Computed values

At the HSE06 level, AgTaO<sub>3</sub> (silver tantalate) (R-3c) shows a volume of 12.2 Å³/atom. In experiments on AgTaO3 (R3c), the volume is 12.10 Å³/atom (diffraction).
According to PBE, Sc<sub>5</sub>Ti<sub>3</sub>C<sub>2</sub> (P-3m1) has a volume of 18.0 Å³/atom.
At the r2SCAN level, ZrIr<sub>2</sub>Cu (I4/mmm) shows a volume of 15.3 Å³/atom.
At the r2SCAN level, anti-Th3P4-type La<sub>4</sub>Bi<sub>3</sub> shows a volume of 34.9 Å³/atom.